| compound | symmetry | case | method | remark | result | measured |
|---|---|---|---|---|---|---|
| C16H12O2 | P21/c | - | DD-r2SCANH | - | theoretical band gap 3.99 eV | - |
| AlB4N5 | Imm2, orthorhombic | - | DFT-PBEsol | without LO-TO splitting | highest Γ-point phonon frequency 1141 1/cm | - |
| wurtzite indium phosphide | - | -2.4% equibiaxial strain in (10-10) | DFT-PBEsol | - | energy difference ΔE with respect to the unstrained lattice 11.68 meV atom⁻¹; ⟨σ∥⟩ (tension positive) -3.113 GPa | - |
| ordered Hg0.5Zn0.5Se | Cm, monoclinic | -1.5% [11-20] uniaxial strain | Stillinger-Weber (force field) | - | energy difference ΔE with respect to the unstrained lattice 1.288 meV atom⁻¹; uniaxial tensile stress (negative in compression) -1.073 GPa | - |
| Zr6TiV3Ag2 | Cmmm, orthorhombic | - | DFT-PBEsol | doubtful | net magnetic moment μ 0.03 μB per atom | - |
| Hg2Zn5S7 | I-4m2, tetragonal | - | SevenNet-0 (machine-learned potential) | - | formation energy per atom -0.60 eV atom⁻¹ | - |
| CO2 | Cmce | at 0.5 GPa | HSE06+D3 | - | theoretical lowest direct band-gap energy E_dir 8.866 eV; shear modulus (VRH average) 5.45 GPa; VRH Young's modulus 14.04 GPa; polycrystalline Poisson's ratio ν (Hill average) 0.289 | CO2 (Pa-3) at ambient pressure: Poisson's ratio = 0.26 (80 K); CO2 (solid, Pa-3) at ambient pressure: Young's modulus = 13.12 GPa (80 K) |
| silica | P21, monoclinic | under +4.5% shear between [100] and [010] | DFT (LDA) | - | electron effective mass m* 0.66 m0 | SiO2 (amorphous): electron mass = 0.5 m_e (film, tunnelling effective mass, thermally grown thin oxide, Fowler-Nordheim tunnelling) |